Simulation summary

| crystal | space group | system | measured | functional | remark | result |
|---|---|---|---|---|---|---|
| FeCoB2 | I-4m2 | +0.5% uniaxial strain along [100] | - | DFT (PBEsol) | - | density of states within about 0.2 eV of the Fermi level 0.564 states/eV per atom; spin polarisation near the Fermi level -43.58 %; largest spin moment on one atom 1.483 μB; energy relative to the unstrained cell 0.198 meV/atom; uniaxial stress, positive in tension 1.575 GPa |
| AgCu3As4S4 | Pm | -3% biaxial strain in the (001) plane | - | DFT (PBEsol) | - | density of states within about 0.4 eV of the Fermi level 0.100 states/eV per atom; energy relative to the unstrained cell 14.34 meV/atom; mean in-plane stress, positive in tension -3.855 GPa |
| VMoSe3Te | P3m1 | - | - | rev-vdW-DF2 | - | density 6.625 g/cm³; mean distance to the nearest neighbour 2.553 Å; lattice constant a 3.377 Å; lattice constant c 12.98 Å; mean distance from the V site to its 6 nearest neighbours 2.507 Å |
| CuIn2Sn2 | I4/mmm | - | - | PET-OMAD-S (machine-learned potential) | - | elastic constant C44 5.28 GPa |
| zinc-blende SnGe | - | - | - | AM05+SOC | doubtful: it includes the strain energy of another functional's geometry | energy relative to the R-3m structure -78.07 meV/atom |
| Zr2AgCuSi4 | P-4m2 | +1% uniaxial strain along [110] | - | DFT (PBEsol) | - | mean transverse strain -0.245 % |
| rock-salt indium arsenide | Fm-3m | - | InAs (F-43m): formation enthalpy -13.5 kcal/mol (298 K) | MACE-MPA-0 (machine-learned potential) | - | formation energy -0.05 eV per atom |
| γ-Ge3N4 | Fd-3m | - | - | DFT (PBEsol) | - | electron effective mass 0.39 electron masses |
| W2Se3Te | P3m1 | - | - | PBE+D3(BJ) | - | density 9.707 g/cm³; mean distance to the nearest neighbour 2.569 Å; lattice constant a 3.332 Å; lattice constant c 13.03 Å; mean distance from the W site to its 6 nearest neighbours 2.583 Å |
| HfZrO4 (HZO) | I-4m2 | on the lattice of HfTiO4 | - | DFT (PBEsol) | - | computed smallest direct gap 4.348 eV |
| simple cubic arsenic | - | - | As (R-3m): volume 21.33 Å³/atom (78 K, diffraction) | PBE+D3 | - | volume 20.2 Å³ per atom |
| Ag3Sn | Pm-3m | - | Ag3Sn (Pmmn): volume 18.49 Å³/atom (diffraction) | DFT (PBEsol) | - | volume 18.7 Å³ per atom |
| Ga2AlAs3 | Cm | Cm order with 50% unlike pairs | - | PBE+D3(BJ) | doubtful: it includes the strain energy of another functional's geometry | formation energy -0.34 eV per atom |
| In4SeS3 | P-3m1 | P-3m1 order with 0% unlike pairs | - | r2SCAN+D3(BJ) | - | energy relative to the P3m1 order -0.259 meV/atom |
| W3MoS6Se2 | P3m1 | +3% uniaxial strain along [11-20], other dimensions held | - | MACE-MPA-0+D3(BJ) (machine-learned potential) | - | energy relative to the unstrained cell 11.77 meV/atom; uniaxial stress, positive in tension 6.512 GPa |
| MoMn2P12 | C2/c | - | - | DFT (PBE) | - | formation energy -0.38 eV per atom |
| In3GaP4 | P-4m2 | -0.8% biaxial strain in the (001) plane | - | PBE+D3 | - | volume 24.3 Å³ per atom |
| MgGaAlO4 | Imma | +3% biaxial strain in the (001) plane | - | HSE06@PBE | - | computed band gap 5.35 eV |
| SnCdO2 | P4mm | on the lattice of SnGeO2 | - | mBJ | - | hole mass (harmonic mean over directions) 1.371 m_e |
| Ti2GaC MAX phase | - | - | - | PET-OMAD-S (machine-learned potential) | - | volume 13.3 Å³ per atom |
| CrTeO6 | Pmn2_1 | - | - | DFT (PBE) | - | density of states within about 0.4 eV of the Fermi level 0.329 states/eV per atom |
| CdHgSeTe | P3m1 | - | - | HSE06 hybrid DFT | - | computed band gap 0.31 eV |
| rhombohedral Ba2BiTaO6 | - | +1% biaxial strain in the (0001) plane | Ba2BiTaO6 (R-3): band gap 3.2 eV (film, 40 nm, optical absorption) | HSE06 hybrid DFT | - | computed smallest direct gap 3.638 eV |
| HfZrVN3 | P3m1 | - | - | PET-OMat-S (machine-learned potential) | - | elastic constant C44 167.4 GPa; Poisson's ratio (Hill average) 0.262; longitudinal speed of sound in a polycrystal 6.676 km/s; transverse speed of sound in a polycrystal 3.791 km/s; elastic Debye temperature 564.9 K |